DFT results

tetragonal ordered Ba0.0625Sr0.25Ca0.6875O (I4/mmm), (001) face / r²SCAN / E_surf: 1.5 J/m2
monoclinic CsSb2O4(PO4) (C2/m) / r2SCAN+rVV10 / net magnetization: 0.0 μ_B/atom
barium tetragermanate-type BaSi4O9 (P321) / r²SCAN / hydrogenic donor binding energy: 205.7 meV / donor Bohr radius: 4.5 Å / static dielectric constant for point-charge screening: 8.6
tetragonal Tm2SnTe (I41/amd) / r²SCAN / volume per atom: 29 Å³/atom
orthorhombic RaB2O4 (Pbcn) / r²SCAN / heat of formation: -2.8 eV atom⁻¹
SrGeO3 (P21/c) / G₀W₀@r2SCAN / one-shot GW band gap: 6.25 eV [measured: SrGeO3 (cubic perovskite, Pm-3m): band gap 2.7 eV]
monoclinic SrSnGeO5 (C2/c) / r²SCAN / volume per atom: 14 Å³/atom
tetragonal AgAl3As2Te2 (P-4m2) / HSE06 with spin-orbit coupling where it matters, at 300 K / hole density-of-states effective mass (HSE06): 1.14 m₀
tetragonal Mg2FeIr5B2 (P4/mbm), (110) face / r²SCAN / ΔE_H* (r2SCAN): -0.94 eV / r2SCAN E_ad(CO): -1.734 eV / atomic hydrogen adsorption energy minus CO adsorption energy from the r²SCAN meta-GGA: 0.79 eV
orthorhombic CaCdO2 (Pnma) / r²SCAN / volume per atom: 14 Å³/atom
AgGa2PSe2 (I-4m2) / r2SCAN+rVV10 / modulus of rigidity: 24 GPa / elastic modulus (E): 65 GPa
trigonal Zr3Te2S4 (P-3m1), (0001) face / r²SCAN / E_surf: 0.0 J/m2